1. Al₃ScO₆ [P3̄m1], -2% isotropic strain within the (0001) plane: DFT (PBEsol) (remark: without LO-TO splitting) highest zone-center phonon frequency 800 cm-1
2. PbLa₂S₄ [I4̄2d], -3% strain applied along the [110] axis: DFT (PBE) calculated smallest direct gap 2.211 eV
3. silver metavanadate (AgVO₃) [Fd3̄m], using the AgTaO₃ cell parameters: PW91 mean electron effective mass 0.45 m_e
4. V₂Se₅ [I4/mmm], pressurized to 1.5 GPa: DFT (r2SCAN) density of states within about 0.2 eV of the Fermi level 0.692 states/eV per atom
5. C16 RhZr₂, -2.25% biaxial strain in (001), no Poisson relaxation: DFT (r2SCAN) lowest optical phonon at the zone centre (negative if imaginary) 97.05 cm⁻¹
6. cubic perovskite SZO: GW (G₀W₀@PBE) calculated band gap 5.0 eV
7. InKSe₂ [I4̄2d], +1% isotropic strain within the (001) plane: DFT (PBE) mean electron effective mass 0.27 m_e
8. V₃In₃N₈ [Pm], +2.4% isotropic strain within the (001) plane: DFT (PBE) longest distance from N to its first shell of neighbours 2.321 Å, strain normal to the (001) plane -2.929 %
9. Ti₂HfSrBa₂O₉ [Cmmm], +2% biaxial strain in (001), no Poisson relaxation: DFT (r2SCAN) (remark: doubtful) energy relative to the unstrained cell 12.59 meV/atom
10. vanadyl molybdate (VMoO₅) [I4mm]: PET-MAD-S 1.6 (machine-learned potential) volume 16 Å³/atom; vs measured: VMoO5 (P4/n): volume = 13.30 Å³/atom (diffraction)
11. Al3PAs2 [Imm2]: rSCAN (remark: doubtful: it includes the strain energy of another functional's geometry) formation energy -0.7 eV/atom
12. ZrSiO4 [C2/m]: DFT (r2SCAN) volume 12 Å³/atom; vs measured: ZrSiO4 (I41/amd): volume = 10.90 Å³/atom (diffraction)
13. NiAs-type nickel antimonide, -1% strain applied along the [0001] axis: DFT (PBEsol) (remark: without LO-TO splitting) highest zone-center phonon frequency 273 cm-1
14. ordered Ge₀.₅Si₄.₅C [Pm], -1% strain applied along the [100] axis: DFT (PBEsol) volume 16 Å³/atom
15. CrNbS4 [P-6m2]: rVV10 (remark: doubtful) volume 18 Å³/atom
16. YGaAl2O6 [Cm]: RPBE calculated band gap 3.3 eV
17. Zn₂CdMgO₄ [P3m1], +2.25% strain applied along the [112̄0] axis: hybrid DFT (HSE06) calculated band gap 1.9 eV
18. B2 AlSc [Pm3̄m], -1.5% isotropic strain within the (001) plane: DFT (r2SCAN) density of states within about 0.2 eV of the Fermi level 0.379 states/eV per atom, mean Fermi velocity 4.925 10⁵ m/s, energy relative to the unstrained cell 1.911 meV/atom, mean in-plane stress, positive in tension -0.996 GPa
19. Sc3AlN4 [I4/mmm]: DFT (r2SCAN) volume 11 Å³/atom
20. Ni4FePt3 [I4/mmm]: DFT (PBEsol) (remark: doubtful) spin polarisation near the Fermi level -56.28 %
21. HgCd₄Se₂Te₃ [Imm2]: PET-OMAD-S (machine-learned potential) lowest optical phonon at the zone centre (negative if imaginary) 20.97 cm⁻¹
22. Sn3GeO8 [I-42m]: DFT (r2SCAN) volume 11 Å³/atom
23. osbornite (titanium mononitride): DFT (r2SCAN) bulk modulus 297 GPa; vs measured: bulk modulus = 277 GPa
24. Ta2NbC3 [I4/mmm]: DFT (PBEsol) lattice constant a 3.140 Å, lattice constant c 13.36 Å, density 12.37 g/cm³, mean distance to the nearest neighbour 2.207 Å